[HSE06] MgHgZnTe3 (#8), (010) surface plane, 8.9 Å film: surface energy = 0.23 J/m²
[r2SCAN] MgZn3Sn2O8 (#44), copper at the zinc position (6-fold site), 1 in 6: lattice constant a = 5.973 Å, lattice constant b = 6.195 Å, lattice constant c = 8.788 Å, mean distance from the doped site to its 6 nearest neighbours = 2.122 Å, change in volume per atom = -0.100 %
[PBEsol+D3(BJ)] KAuH3 (I4/mmm), Sr substituting for K, 1 in 8 (remark: doubtful): net spin moment of the cell = 0.000 μB, largest spin moment on one atom = 0.000 μB
[r2SCAN+D3(BJ)+SOC] Ag9ZnIn2 (P4/mmm), neutral In-on-Ag antisite (site 3 of 4), 24-atom cell: density of states within about 0.4 eV of the Fermi level = 0.264 states/eV per atom
[HSE06] Ga6AlAs4Sb3 (Cm): computed gap between filled and empty levels = 0.132 eV
[r2SCAN+rVV10] Nb2Ni (I4/mcm), (101) surface, 11.4 Å film: density of states within about 0.2 eV of the Fermi level = 1.069 states/eV per atom
[HSE06+D3] ZnTeMoO6 (P21212): lattice constant a = 5.025 Å, lattice constant b = 5.237 Å, lattice constant c = 8.999 Å, density = 5.398 g/cm³, mean distance to the nearest neighbour = 1.833 Å, mean spacing of the layers = 8.999 Å [expt.: a = 5.044, b = 5.264, c = 8.919 Å (293 K, diffraction, on the paper's own axes), density = 5.412 g/cm³ (orthorhombic, from X-ray cell)]
[HSE06+D3(BJ)] Zn2In4Se7S (#6): computed band gap = 0.48 eV
[HLE17] Ca3InGa (#63), (001) surface plane, 7.9 Å film (remark: doubtful): density of states within about 0.2 eV of the Fermi level = 0.836 states/eV per atom
[PBEsol] BeCd3S4 (#215), arsenic at the sulfur position, 1 in 16: substitution energy = 2.52 eV
[r2SCAN] RuN2 (Pnnm), Ni substituting for Ru, 1 in 8: substitution energy = 0.08 eV
[PBEsol+SOC] Si2CN4 (#7), iron at the silicon position, 1 in 8: net spin moment of the cell = 3.997 μB, largest spin moment on one atom = 3.313 μB, largest orbital moment on one atom, in size = 0.005 μB
[r2SCAN+SOC] PtNi3Al4 (#139), neutral aluminum vacancy (next to 6 Al, 6 Ni and 2 Pt), 32-atom cell, from the pure elements (remark: doubtful: it includes the strain energy of another functional's geometry): defect formation energy = 2.39 eV
[PBEsol] HfWSi (#62), nickel at the tungsten position, 1 in 8: density of states within about 0.4 eV of the Fermi level = 0.431 states/eV per atom
[r2SCAN] Co5Cu2 (#71): lattice constant a = 2.471 Å, lattice constant b = 3.590 Å, lattice constant c = 17.34 Å, density = 9.104 g/cm³, mean distance to the nearest neighbour = 2.459 Å, shortest distance between two atoms = 2.441 Å
[PBEsol] La2NiZnO6 (#12), neutral lanthanum vacancy, 40-atom cell (remark: doubtful): net spin moment of the cell = 3 μB
[HSE06] Ga2STe2 (Imm2), (100) surface, 6.2 Å film: electron affinity = 3.78 eV
[vdW-DF3-opt1] beryllium diphosphide (#15), gold at the phosphorus position (site 4 of 5), 1 in 32: computed widest gap near the Fermi level = 0.583 eV, computed gap between filled and empty levels = 0.583 eV
[HSE06] K2Ca2AsP (#99): volume = 32.5 Å³ per atom
[SevenNet-l3i5 (machine-learned potential)] Cu6Zn (#148), mercury at the zinc position, 1 in 4: substitution energy = 1.21 eV
[BLYP] HfZrNb2Sn2 (#107), (100) surface plane, 6.0 Å film: work function = 3.43 eV
[r2SCAN] AgHg2AlS4 (#40): computed band gap = 0.70 eV
[PBEsol+DMFT] W6Fe7 mu phase, (10-11) surface plane, 4.0 Å film: largest lasting moment of a d shell in the paramagnet = 1.826 μB, largest instantaneous moment of a d shell = 2.376 μB, mass enhancement of the quasiparticles = 2.628
[N12] TlTaF6 (R-3): computed widest gap near the Fermi level = 4.669 eV, computed gap between filled and empty levels = 4.669 eV